Calculated properties

| Formula | Space group | Case | experimental value | Functional | Remark | Result |
|---|---|---|---|---|---|---|
| AuGe | P63/mmc | - | - | vdW-DF3-opt1 | - | density of states within about 0.2 eV of the Fermi level 0.333 states/eV per atom; mean Fermi velocity 10.67 10⁵ m/s |
| Ba2MgS2BrCl | I4mm | - | - | DFT-r2SCAN | - | energy of formation -2.35 eV per atom |
| LaAgZnAl2 | I-4m2 | - | - | DFT-HSE06 | - | calculated band gap 0.00 eV |
| LaTaO4 | Cmc21 | +2% uniaxial strain along [010], other dimensions held | unstrained LaTaO4 (monoclinic P21/c): static permittivity = 21.2 (ceramic, 300 K, infrared reflectivity fit) | DFT-r2SCAN | - | static permittivity 50.4 |
| Sc4InGaN2 | P-6m2 | - | - | DFT-PBEsol | - | lattice constant a 3.213 Å; lattice constant c 14.37 Å; density 5.072 g/cm³; mean distance to the nearest neighbour 2.412 Å |
| Cd3STe2 | P-3m1 | on the lattice of Ca3STe2 | - | vdW-DF-cx | - | density of states within about 0.2 eV of the Fermi level 0.402 states/eV per atom |
| SnSi3 | Cm | -1.5% biaxial strain in the (001) plane | - | DFT-r2SCAN | - | volume 22.9 Å³ per atom |
| Cu4Ta3NbO12 | C2 | - | - | DFT-PBEsol | - | mean electronic relative permittivity 5.670; long-wavelength refractive index (mean over directions) 2.381 |
| SbAsV2O8 | P2 | - | - | PET-MAD-S 1.6 (machine-learned potential) | - | lowest optical phonon at the zone centre (negative if imaginary) -208.1 cm⁻¹ |
| Rb2AcYSe4 | P2/m | - | - | DFT-PBEsol | - | hole mass (harmonic mean over directions) 0.502 m_e; shear modulus (Hill average) 20.63 GPa; Young's modulus (Hill average) 51.80 GPa; Poisson's ratio (Hill average) 0.255; longitudinal speed of sound in a polycrystal 3.499 km/s |
| K2MgZnAu2Se4 | C222 | - | - | DD-r2SCANH | - | calculated band gap 3.22 eV |
| CuAl2Si | P6_3/mmc | - | - | SevenNet-l3i5 (machine-learned potential) | doubtful: it relaxed to a cell whose proportions differ from the given one's by over 8% | lowest optical phonon at the zone centre (negative if imaginary) -110.5 cm⁻¹ |